[DFT (PBEsol)] WS2, 2D form: mean in-plane Young's modulus of the sheet = 147.1 N/m
[HSE06@PBE] PbCd5Se5Te in Cm: computed band gap = 1.74 eV
[PBE+U] Na2Co2Ge2O7 in Ama2: lattice constant a = 14.30 Å, lattice constant b = 9.571 Å, lattice constant c = 5.281 Å
[HSE06@PBE] Tl2O, 2D form, +1.5% biaxial strain in its plane: computed smallest direct gap = 1.584 eV
[DFT (PBEsol)] Ti4GeSi7 in C2, -1.5% uniaxial strain along [001]: longest distance from Si to its first shell of neighbours = 3.198 Å, mean transverse strain = 0.244 %
[DFT (PBEsol)] In2GaAlN4 in P3m1, P3m1 order with 10% unlike pairs: density = 6.032 g/cm³, mean distance to the nearest neighbour = 1.992 Å, lattice constant a = 3.336 Å, lattice constant c = 21.84 Å
[DFT (PBE)] LiBeP in P4/nmm: formation energy = -0.60 eV per atom
[r2SCAN meta-GGA] RuIr in P4/mmm: formation energy = -0.02 eV per atom
[DFT (PBEsol)] SrPbSn2O6 in I-42m: lattice constant a = 5.681 Å, lattice constant c = 8.283 Å, density = 7.805 g/cm³, mean distance to the nearest neighbour = 2.168 Å
[vdW-DF-cx] rock-salt SnTe in Fm-3m (remark: doubtful: the cell's symmetry or starting geometry may have kept it from a lower structure): bulk modulus = 42 GPa; vs observed: bulk modulus 43.5 GPa (cubic, 300 K)
[PW91] PbRuSb2 in R3m, at 4 GPa: density of states within about 0.2 eV of the Fermi level = 0.726 states/eV per atom, mean Fermi velocity = 4.527 10⁵ m/s
[PBE+U] ScInV2O8 in P-3m1: lattice constant a = 5.751 Å, lattice constant c = 5.991 Å
[HSE06@PBE] Ba2OTe in P3m1, at 3 GPa: computed smallest direct gap = 1.693 eV; vs observed: Ba2OTe (P4/nmm) at ambient pressure: optical gap 3.0 eV (approximate value)
[MACE-MPA-0 (machine-learned potential)] Zr2GaBiTe2 in P-4m2: volume = 24.0 Å³ per atom
[PBE+D3(BJ)] trigonal Te (remark: without LO-TO splitting): highest zone-center phonon = 126 cm⁻¹; vs observed: highest zone-centre phonon 144 cm⁻¹ (crystalline tellurium (helical chains), Raman spectroscopy)
[HSE06@PBE] Mg5Cd3S8 in P-4, +1% uniaxial strain along [100], other dimensions held: computed smallest direct gap = 3.428 eV
[HSE06 hybrid DFT] Hf2ZrVTe8 in P-3m1: magnetic moment = 0.10 μB per atom
[RPBE] Pd2FeCo in Pmm2: computed band gap = 0.00 eV
[DFT (PBE)] BaSrHf2O6 in P4/mmm, +3% shear strain between [110] and [001] (remark: doubtful: the result may have an error that comes from the set-up or the analysis): electron effective mass = 0.49 electron masses
[revPBE] NaYBi in I4/mmm, -1.5% biaxial strain in the (001) plane: volume = 29.8 Å³ per atom
[DFT (PBE)] PbSb2O6 in P-31m: lowest optical phonon at the zone centre (negative if imaginary) = 68.66 cm⁻¹, mean electronic relative permittivity = 4.442, long-wavelength refractive index (mean over directions) = 2.107, birefringence (extraordinary less ordinary index) = -0.050; vs observed: refractive index 2.092 (at 589 nm, in the basal plane, immersion in Cargille liquids)
[MACE-MPA-0 (machine-learned potential)] HfTi3Si4 in Pmmm, -1.5% uniaxial strain along [001]: energy relative to the unstrained cell = 1.263 meV/atom, uniaxial stress, positive in tension = -1.774 GPa
[SevenNet-0 (machine-learned potential)] SrY2Si2 in P4mm, -1% uniaxial strain along [001] (remark: doubtful: it relaxed to a cell whose proportions differ from the given one's by over 8%): volume = 36.0 Å³ per atom
[DFT (PBEsol)] Cd3SeTe2 in P3m1 (remark: doubtful: the gap is so narrow that the bands may be crossed or inverted): computed band gap = 0.14 eV